Crystal	Space group	Case	measured	Theory	Remark	Result
GeN₈Si₃Sn₂	Pm, No. 6	Hf_Sn defect (site 1 of 2), site fraction 1/4	-	HSE06@PBE	-	calculated largest gap near E_F 3.443 eV; calculated gap between the highest occupied and lowest unoccupied levels 3.443 eV
Y₂Sc₂InN₅ (yttrium scandium indium nitride)	R3m, No. 160	C_N defect (site 3 of 5), site fraction 1/15	-	LDA	-	calculated largest gap near E_F 0.280 eV; calculated gap between the highest occupied and lowest unoccupied levels 0.000 eV
ferroelectric lithium niobate	-	neutral Li_Nb defect, 40-site supercell	undoped LiNbO3 (R3c): band gap 4.0 eV (approximate)	PBEsol	-	calculated largest gap near E_F 2.666 eV; calculated gap between the highest occupied and lowest unoccupied levels 0.000 eV
ScInO₃ (scandium indium oxide)	R3c, No. 161	-	-	HSEsol	-	calculated largest gap near E_F 4.337 eV; calculated gap between the highest occupied and lowest unoccupied levels 4.337 eV
ScInGa₂O₆ (scandium indium gallium oxide)	R3, No. 146	neutral V_Sc defect, 40-site supercell	-	PBEsol	-	calculated largest gap near E_F 2.278 eV; calculated gap between the highest occupied and lowest unoccupied levels 0.000 eV
Ba₃SSe₂	P-6m2, No. 187	-	-	PBE	-	calculated largest gap near E_F 2.080 eV; calculated gap between the highest occupied and lowest unoccupied levels 2.080 eV
CdZn₂Te₃ (cadmium zinc telluride)	P3m1, No. 156	neutral V_Te defect (next to 4 Zn), 24-site supercell	-	HSE06	-	calculated largest gap near E_F 1.831 eV; calculated gap between the highest occupied and lowest unoccupied levels 1.831 eV
manganese selenide	R-3m, No. 166	-	MnSe (NaCl type, Fm-3m): band gap 2.5 eV	PBE	-	calculated largest gap near E_F 0.717 eV; calculated gap between the highest occupied and lowest unoccupied levels 0.717 eV
YF3	Pm-3m	-	-	r2SCAN	-	calculated largest gap near E_F 7.974 eV; calculated gap between the highest occupied and lowest unoccupied levels 7.974 eV
SSe₃W₂	P-1, No. 2	neutral Se_S defect, 24-site supercell	-	PBE0@PBE	-	calculated largest gap near E_F 2.087 eV; calculated gap between the highest occupied and lowest unoccupied levels 2.087 eV
half-Heusler NiSbSc	-	neutral Ni_Sc defect, 24-site supercell	undoped NiSbSc (F-43m): band gap 0.38 eV (Arrhenius fit of resistivity)	BLYP	doubtful: the moment doesn't fit the electron count, so bands are partly filled on this k-mesh	calculated largest gap near E_F 0.260 eV; calculated gap between the highest occupied and lowest unoccupied levels 0.000 eV
SnGeSiN4	Pm	Al substituting for Sn (site 1 of 2), 1 in 4	-	PBE	doubtful: the moment doesn't fit the electron count, so bands are partly filled on this k-mesh	calculated largest gap near E_F 1.820 eV; calculated gap between the highest occupied and lowest unoccupied levels 0.000 eV
MgScGaO₄ (magnesium scandium gallium oxide)	Imma, No. 74	neutral V_Ga defect, 28-site supercell	-	r2SCAN	-	calculated largest gap near E_F 3.004 eV; calculated gap between the highest occupied and lowest unoccupied levels 0.000 eV
WMoS2Te2	P3m1	-	-	TASK	-	calculated largest gap near E_F 0.626 eV; calculated gap between the highest occupied and lowest unoccupied levels 0.626 eV
MoSSe₃W	Pmn2₁, No. 31	-	-	HSE06@PBE	-	calculated largest gap near E_F 1.293 eV; calculated gap between the highest occupied and lowest unoccupied levels 1.293 eV
Pb₂HfTiO₆ (lead hafnium titanium oxide)	P4mm, No. 99	neutral V_O defect (next to 1 Hf and 1 Ti), 30-site supercell	-	LDA	-	calculated largest gap near E_F 1.178 eV; calculated gap between the highest occupied and lowest unoccupied levels 0.619 eV
GaAlO₃ (gallium aluminum oxide)	Cm, No. 8	-	GaAlO3 (alloy, R-3c): band gap 6.45 eV (film, XPS energy-loss onset)	RPBE	-	calculated largest gap near E_F 3.315 eV; calculated gap between the highest occupied and lowest unoccupied levels 3.315 eV
O₄Se₂Si₃	C2, No. 5	B_Si defect (4-fold site), site fraction 1/9	-	r2SCAN+rVV10	-	calculated largest gap near E_F 2.825 eV; calculated gap between the highest occupied and lowest unoccupied levels 0.000 eV
GeN₄SiZn₂	Pc, No. 7	-	-	revTPSS	-	calculated largest gap near E_F 2.389 eV; calculated gap between the highest occupied and lowest unoccupied levels 2.389 eV
GeO₈SiSn₂	Pm, No. 6	-	-	HSE06@PBE	-	calculated largest gap near E_F 3.353 eV; calculated gap between the highest occupied and lowest unoccupied levels 3.353 eV
orthorhombic SiS2	Ibam	-	-	PBE	-	calculated largest gap near E_F 2.742 eV; calculated gap between the highest occupied and lowest unoccupied levels 2.742 eV
GeO₈Si₃	C2, No. 5	neutral V_Si defect (site 1 of 2), 24-site supercell	-	HSE06@PBE	-	calculated largest gap near E_F 2.741 eV; calculated gap between the highest occupied and lowest unoccupied levels 2.519 eV; net spin magnetization integrated over the cell 4 μB; maximum spin magnetic moment on a single atom 0.594 μB
CdS₃SeZn₃	P3m1, No. 156	+3% biaxial strain in the (0001) plane, indexed on the ordered cell	-	PBE+D4	-	calculated largest gap near E_F 1.369 eV; calculated gap between the highest occupied and lowest unoccupied levels 1.369 eV
MgZnO₂ (magnesium zinc oxide)	P3m1, No. 156	-	Mg0.5Zn0.5O (alloy): band gap 4.5 eV (film, metastable solid solution)	WC	-	calculated largest gap near E_F 1.673 eV; calculated gap between the highest occupied and lowest unoccupied levels 1.673 eV